Simulation summary

monoclinic Ag₂CO₃ (space group P2₁/m), external pressure of 12 GPa by DFT (PBEsol) → volume 10.6 Å³ per atom; vs expt.: Ag2CO3 (P21/m) at ambient pressure: volume 12.57 Å³/atom (diffraction)